DFT results

- InBPSb (space group R3m): SG4 density of states within about 0.2 eV of the Fermi level 0.252 states/eV per atom
- Rb2PdAsP (space group P21/m): MACE-MPA-0 (machine-learned potential) transverse speed of sound in a polycrystal 1.617 km/s, elastic Debye temperature 171.4 K
- NbVMo2 (space group P4/mmm): DFT (LDA) volume 14.9 Å³ per atom
- Hf3Cu (space group P4/mmm): DFT (LDA) computed band gap 0.00 eV
- CdHgZn2S4 (space group I-4), on the lattice of CdHgZn2Se4: DFT (r2SCAN) (remark: without LO-TO splitting) top optical phonon 254 cm⁻¹
- La2SnTe (space group R-3m): DFT (PBEsol) density of states within about 0.2 eV of the Fermi level 0.348 states/eV per atom, mean Fermi velocity 3.498 10⁵ m/s, shear modulus (Hill average) 25.02 GPa, Young's modulus (Hill average) 64.82 GPa, elastic constant C11 83.87 GPa, elastic constant C12 31.78 GPa
- Cs2TaOI4Br (space group I4mm): WC volume 36.8 Å³ per atom
- ScPdCuSn (space group F-43m): hybrid DFT (HSE06) (remark: without LO-TO splitting) top optical phonon 220 cm⁻¹
- PdNiCuGa (space group I-4m2): RPA@r2SCAN energy of formation -0.40 eV per atom
- orthorhombic InS: DFT (PBEsol) volume 23.0 Å³ per atom [measured: volume 23.29 Å³/atom (diffraction)]
- LuScSe2 (space group P4/mmm): DFT (LDA) energy of formation -1.70 eV per atom
- Rh2IrSb (space group I4/mmm): hybrid DFT (HSE06) density of states within about 0.2 eV of the Fermi level 0.977 states/eV per atom, mean Fermi velocity 3.243 10⁵ m/s
- PdAlTe4 (space group C2/m), -1.6% equibiaxial strain in (001): DFT (r2SCAN) lattice constant a 12.67 Å, lattice constant b 4.009 Å, lattice constant c 7.001 Å, density 6.803 g/cm³, mean distance to the nearest neighbour 2.717 Å, shortest distance from Te to its first shell of neighbours 2.686 Å
- Cu4Si (space group I4/m): DFT (LDA) density of states within about 0.4 eV of the Fermi level 0.259 states/eV per atom
- Zr2PdPt3Al2 (space group P3m1), keeping the Zr2PdNi3Al2 lattice: DFT (PBEsol) resistivity at 300 K 16.3 μΩ cm
- CaPdCuGa2 (space group I-4m2): PET-OMat-S (machine-learned potential) shear modulus (Hill average) 8.45 GPa, Young's modulus (Hill average) 24.36 GPa, elastic constant C11 103.0 GPa, elastic constant C12 35.72 GPa, elastic constant C13 73.79 GPa, elastic constant C33 83.81 GPa